Simulation summary

rhombohedral perovskite HgTiO3 (space group R-3c), uniaxial ε_[1-100] = +2%, ε⊥ = 0 | PBEsol | computed smallest direct gap 1.321 eV
cubic SiSn (space group Fm-3m) | LDA | density of states within about 0.2 eV of the Fermi level 0.494 states/eV per atom | mean Fermi velocity 13.34 10⁵ m/s | energy relative to the Pmm2 structure 201.1 meV/atom
orthorhombic InGaPSb (space group Pmm2) | PBEsol | lattice constant a 4.186 Å | lattice constant b 4.251 Å | lattice constant c 6.033 Å | density 5.216 g/cm³ | mean distance to the nearest neighbour 2.519 Å
O1-NiO2 | PBE+D3(BJ) | computed band gap 0.79 eV
monoclinic Ta3Si3C5 (space group Cm), +1% (001) biaxial strain | PW91 | density of states within about 0.4 eV of the Fermi level 0.199 states/eV per atom
cubic Ca-Mg-Y compound CaMg4Y (space group F-43m) | MACE-MPA-0 (machine-learned potential) | shear modulus (Hill average) 23.61 GPa | Young's modulus (Hill average) 57.94 GPa | elastic constant C11 62.61 GPa | elastic constant C12 21.75 GPa | elastic constant C44 26.01 GPa
monoclinic indium gallium aluminum nitride InGaAlN3 (space group Cc), under uniaxial strain of +0.8% in the [010] direction | PBE | volume 12.7 Å³/atom
trigonal hafnium zirconium selenide HfZrSe4 (space group P-3m1), +2% (0001) biaxial strain | PET-OMAD-S+D3(BJ) (machine-learned potential) (remark: without LO-TO splitting) | highest zone-center phonon 260 cm-1
GaAlB2N4 (space group Cm), -1% biaxial strain in the (100) plane | MACE-MPA-0 (machine-learned potential) | volume 8.3 Å³/atom
tetragonal GeY2S4 (space group I-4m2), under uniaxial strain of +0.75% in the [001] direction | PBE | volume 23.9 Å³/atom
hexagonal tantalum niobium carbide TaNbC2 (space group P-6), +1.5% (0001) biaxial strain | SevenNet-0 (machine-learned potential) | energy relative to the unstrained cell 7.245 meV/atom | mean in-plane stress, positive in tension 6.264 GPa
LaBi2 (space group Cmce) | MACE-MPA-0 (machine-learned potential) | formation energy -0.74 eV/atom
trigonal tantalum niobium vanadium nitride Ta3Nb3V2N8 (space group P3m1) | r²SCAN | density of states within about 0.4 eV of the Fermi level 0.105 states/eV per atom
rhombohedral Hg5SeTe4 (space group R3m) | PET-OMAD-S (machine-learned potential) | volume 33.5 Å³/atom
rock-salt BaSe (space group Fm-3m) | PET-OMAD-S (machine-learned potential) | volume 35.3 Å³/atom [experiment: volume 35.94 Å³/atom (diffraction)]
rhombohedral lanthanum zinc titanium oxide La2ZnTiO6 (space group R-3), -2% (0001) biaxial strain | LDA | computed smallest direct gap 3.009 eV [experiment: unstrained La2ZnTiO6 (P21/c): band gap 3.9 eV (powder, diffuse reflectance)]
MgZn7O8 (space group Pm) | PBE | electron effective mass 0.17 m_e
CoFe (space group Cmmm) | PBEsol | formation energy 0.01 eV/atom
rock-salt NbC, (001) plane strained biaxially by -2.4%, remaining dimensions unchanged | MEAM (force field) | energy relative to the unstrained cell 36.47 meV/atom | mean in-plane stress, positive in tension -21.96 GPa
delta-VN | PBE | bulk modulus 316 GPa [experiment: VN (B1, Fm-3m): bulk modulus 268 GPa (film on MgO substrate)]
tetragonal lead tin oxide PbSn5O6 (space group P4mm), +1.5% (001) biaxial strain | rev-vdW-DF2 | energy relative to the unstrained cell 3.557 meV/atom | mean in-plane stress, positive in tension 2.183 GPa
cubic BP | GW (G0W0@PBE) | computed smallest direct gap 4.258 eV [experiment: BP (F-43m): smallest direct gap 4.25 eV (film, photo- and electroreflectance)]
trigonal lithium tin fluoride Li2SnF6 (space group P-31m), uniaxial ε_[11-20] = +1%, ε⊥ = 0 | HSE06 | computed band gap 7.32 eV
orthorhombic magnesium zinc oxide MgZn5O6 (space group C222), under uniaxial strain of -1.5% in the [001] direction | PBEsol | electron effective mass 0.18 m_e
Zr2N2O (space group I4/mmm), at 4.5 GPa | PET-MAD-S 1.6 (machine-learned potential) | volume 17.3 Å³/atom
rhombohedral lead bismuth tin oxide PbBi2SnO6 (space group R3) | PW91 (remark: doubtful) | electron effective mass 0.80 m_e
trigonal CSi7 (space group P3m1) | WC | density of states within about 0.2 eV of the Fermi level 0.101 states/eV per atom
half-Heusler ScAuSn (space group F-43m) | LDA | computed band gap 0.15 eV
rhombohedral indium gallium oxide In3GaO6 (space group R3), +0.75% (0001) biaxial strain | RPBE | electron effective mass 0.17 m_e
cubic praseodymium cadmium titanium oxide Pr2CdTiO6 (space group Fm-3m) | r²SCAN | density of states at the Fermi level 2.494 states/eV per atom | spin polarisation near the Fermi level 97.54 % | largest spin moment on one atom 2.045 μB
HfSnSi2O8 (space group I-4m2) | LAK | hole mass (harmonic mean over directions) 2.232 m_e
Li3Os3PdO8 (space group R-3m) | LDA+U (remark: doubtful: differences from other cells or methods may come from unequal k-meshes, smearings or other settings) | density of states within about 0.4 eV of the Fermi level 0.621 states/eV per atom | spin polarisation near the Fermi level -11.88 % | largest spin moment on one atom 0.943 μB